Computed values

## F2O6P2Zr (space group P-3m1, no. 164), atomically thin sheet, 1 monolayer
HSEsol results
theoretical E_g: 6.1 eV

## Pt5Pd2Zn (space group C2/m), neutral Pd vacancy, 32-atom cell
r2SCAN meta-GGA results
average outward relaxation of the first-neighbor shell around the defect: -0.045 Å
max. displacement of host atoms: 0.088 Å

## Ga3PtY4 (space group Cm, no. 8), neutral gallium interstitial, 32-atom supercell, referenced to the pure elements
GGA-PBEsol results
remark: doubtful: it relaxed to a cell whose proportions differ from the given one's by over 8%
E_f: 0.5 eV

## Ir3Ge (space group I4/mcm)
HSE06 hybrid DFT results
density of states within about 0.4 eV of the Fermi energy: 0.414 states/eV per atom

## Ta2Ga2O2BrCl7 (space group P1)
rev-vdW-DF2 results
ρ: 4.360 g/cm³
⟨d_NN⟩: 2.351 Å
cell length a: 6.525 Å
b-axis length: 7.745 Å
c lattice constant: 8.101 Å
average Cl nearest-neighbor distance: 2.391 Å

## Al6C3N2 (space group R-3m, no. 166), tin atom occupying an aluminum lattice site (next to 1 C and 3 N), 1/24 substitution
HSEsol results
theoretical widest DOS gap near the Fermi level E_F: 0.687 eV
theoretical HOMO-LUMO gap: 0.000 eV

## monoclinic As2Se3 (space group P21/c), Sb substituting for Se (site 2 of 3), 1 in 24
r2SCAN+rVV10 results
remark: doubtful: it includes the strain energy of another functional's geometry
substitutional energy: 1.2 eV

## CaH6RuSr (space group F-43m, no. 216)
r2SCAN meta-GGA results
VRH shear modulus G: 37.74 GPa
isotropic Young's modulus in the Voigt–Reuss–Hill (VRH) scheme: 92.60 GPa
alloy formation enthalpy from the Fm-3m parent compounds Sr2RuH6 and Ca2RuH6: 11.57 meV atom⁻¹
ν (Hill average): 0.227
polycrystalline longitudinal sound velocity: 5.276 km/s
polycrystalline transverse sound velocity: 3.136 km/s

## B2O9S2 (space group C2, no. 5), atomically thin sheet, 1 monolayer
r2SCAN+D4 results
electron affinity: 1.9 eV

## CeRuSi3 (space group I4mm, no. 107), palladium atom occupying a ruthenium lattice site, 1/5 substitution
GGA-PBEsol results
substitutional energy: 0.0 eV

## Ir5InAl4 (space group P4/mmm)
PET-MAD-S 1.6 (machine-learned potential) results
wavenumber of the lowest-lying optical phonon at the Brillouin zone centre (negative if imaginary): 52.18 cm-1

## Nb2TaW3 (space group P4/mmm, no. 123)
HISS+SOC results
density of states within about 0.2 eV of the Fermi energy: 0.667 states/eV per atom

## Sc2Ti6AsP3 (space group Amm2)
r2SCAN meta-GGA results
average volume per atom: 16 A^3/atom

## Ir2MgNb2 (100) surface (space group P4/mbm, no. 127), t_film = 3.8 Å
HSE06 hybrid DFT results
workfunction: 4.2 eV

## BrRhTe (space group P21/m, no. 11), atomically thin sheet, N = 2 layers
rVV10 results
ionization energy: 6.0 eV

## Co3Sc2Si (space group P63/mmc, no. 194)
DFT-LDA results
density of states within about 0.4 eV of the Fermi energy: 0.990 states/eV per atom

## CdAs2 (space group I4122)
GGA-PBEsol results
theoretical widest DOS gap near the Fermi level E_F: 0.277 eV
theoretical HOMO-LUMO gap: 0.277 eV
measured: band gap = 1.0 eV (approximate value, crystalline)

## BaF12V2 (space group P1, no. 1)
r2SCAN+rVV10 results
enthalpy of formation: -3.3 eV/atom

## FeTaZr2 (110) surface (space group P4mm, no. 99), t_film = 6.6 Å
GGA-PBEsol results
net magnetic moment μ: 0.0 μB per atom

## InGaSeTe, sheet
HSE06 hybrid DFT results
remark: doubtful
electron affinity: 4.5 eV

## CN4Si2 (space group Pc, no. 7), vanadium atom occupying a silicon lattice site, 1/8 substitution
HSE06 hybrid DFT results
substitutional energy: 1.2 eV

## Cu3In4Ni5 (space group P2/m, no. 10)
r2SCAN meta-GGA results
density of states within about 0.4 eV of the Fermi energy: 0.502 states/eV per atom

## MnRh2S4 (space group I41/amd), Ni substituting for Mn, 1 in 4
r2SCAN meta-GGA results
total magnetic moment per cell: 3 μB
largest atomic spin magnetic moment: 4.170 μB

## Al6Co2NiRh2Ru (space group Pmm2, no. 25)
MACE-MPA-0 (machine-learned potential) results
bulk modulus K: 191 GPa

## Mg3Pd (space group P63cm, no. 185), neutral palladium-on-magnesium antisite (site 4 of 4), Pd-rich environment, 24 atoms per supercell
r2SCAN+SOC results
remark: doubtful: it includes the strain energy of another functional's geometry
E_f: -1.1 eV

## CdHRb2Sb (space group P21/m, no. 11)
GGA-PBEsol results
effective mass of electrons: 0.31 mₑ

## chalcopyrite-type P2SiZn, platinum atom occupying a zinc lattice site, 1/8 substitution
r2SCAN meta-GGA results
cell length a: 5.358 Å
c lattice constant: 10.49 Å
doped-site bond distance d_avg, averaged over the 4 nearest neighbours: 2.329 Å
atomic volume change ΔΩ/Ω_0: -0.255 %

## Cu2Pt3 (space group C2/m, no. 12)
r2SCAN meta-GGA results
density of states within about 0.4 eV of the Fermi energy: 0.734 states/eV per atom

## ε-In2S3 (11-20) surface, t_film = 6.6 Å
GGA-PBEsol results
surface formation energy: 0.5 J m⁻²

## Al5Ir4Nb (space group P4/mmm, no. 123), germanium atom occupying an aluminum lattice site (site 3 of 3), 1/20 substitution
DFT-LDA results
remark: doubtful: it includes the strain energy of another functional's geometry
substitutional energy: 2.4 eV

## zinc-blende GaN (space group F-43m)
r2SCAN meta-GGA results
average volume per atom: 11 A^3/atom
measured: GaN (P63mc): volume = 11.52 Å³/atom (diffraction)

## ordered Ba0.5Sr0.5WO4 (100) surface (space group I-4m2, no. 119), t_film = 3.9 Å
r2SCAN+rVV10 results
remark: doubtful: it includes the strain energy of another functional's geometry
surface formation energy: 0.4 J m⁻²